Simulation summary

Within r²SCAN, MgSc2GeO6 in R-3 (remark: without LO-TO splitting) is found to have an ω$_{max}$(Γ) of 710 cm⁻¹.
AlMgBa in I4/mmm, #139 was studied in GGA-PBEsol (remark: without LO-TO splitting), where its ω$_{max}$(Γ) equals 293 cm⁻¹.
Zn$_4$HgS$_4$Te in R3m, #160 was studied in PET-MAD-S 1.6 (machine-learned potential), where its bulk modulus equals 63 GPa.
Within SCAN, HfHgS2 in R-3m is found to have a heat of formation of -1.3 eV per atom.
Al$_2$MgTe$_4$ in I$\bar{4}$, #82 was studied in N12, where its harmonic average of the effective mass of holes over crystal directions equals 0.401 m0, its polycrystalline shear modulus in the Voigt-Reuss-Hill approximation equals 15.76 GPa, its Young's modulus E in the Hill approximation equals 39.77 GPa, its elastic stiffness constant C$_{11}$ equals 40.97 GPa and its elastic stiffness constant C$_{12}$ equals 16.73 GPa.
AuAsTe$_4$ in C2/m, #12 (-0.75% [100] uniaxial strain) was studied in GGA-PBEsol (remark: without LO-TO splitting), where its ω$_{max}$(Γ) equals 159 cm⁻¹.
ZnMg$_5$O$_6$ in P4/mmm, #123 (ε$_{biax}$ = +2% in the (001) plane) was studied in PET-MAD-S 1.6 (machine-learned potential), where its volume per atom equals 10 A^3/atom.
Al$_2$Ru$_3$TaTi$_4$ in P4mm, #99 was studied in HSE, where its density of states within about 0.2 eV of the Fermi energy equals 0.734 states/eV per atom.
Within GGA-PBEsol, Cu$_8$Ir in I4/mmm, #139 (-1.5% [110] uniaxial strain) is found to have a frequency of the lowest Γ-point optical mode (negative values denote imaginary frequencies) of 125.6 cm⁻¹.
Within GGA-PBEsol, layered alpha-AlLiO$_2$ (remark: without LO-TO splitting) is found to have an ω$_{max}$(Γ) of 714 cm⁻¹.
As measured, unstrained GaAgTe2 (I-42d) has a band gap of 1.32 eV. chalcopyrite GaAgTe$_2$ (ε$_{biax}$ = -1.5% in the (110) plane) was studied in r²SCAN, where its computed band gap E$_g$ equals 0.8 eV.
GaIn$_5$Se$_3$S$_3$ in P3m1, #156 was studied in B1WC, where its computed band gap E$_g$ equals 1.4 eV.
HgSe in P3$_2$21, #154 (-0.75% [1$\bar{1}$00] uniaxial strain) was studied in SevenNet-l3i5 (machine-learned potential), where its frequency of the lowest Γ-point optical mode (negative values denote imaginary frequencies) equals 18.67 cm⁻¹.
Pb$_5$CuY in P4/mmm, #123 was studied in PET-OMat-S (machine-learned potential), where its elastic stiffness constant C$_{44}$ equals 2.93 GPa and its Hill-averaged Poisson ratio equals 0.444.
Within HSE, SnGe$_5$Se$_5$Te in P3m1, #156 is found to have a frequency of the lowest Γ-point optical mode (negative values denote imaginary frequencies) of 32.05 cm⁻¹.
As measured, unstrained RuSi (P213) has a band gap of 0.31 eV (activated resistivity). FeSi-type RuSi in P213 (+3% uniaxial strain along [001], other dimensions held) was studied in GGA-PBEsol (remark: doubtful: the gap is so narrow that the bands may be crossed or inverted), where its computed smallest direct gap equals 0.301 eV.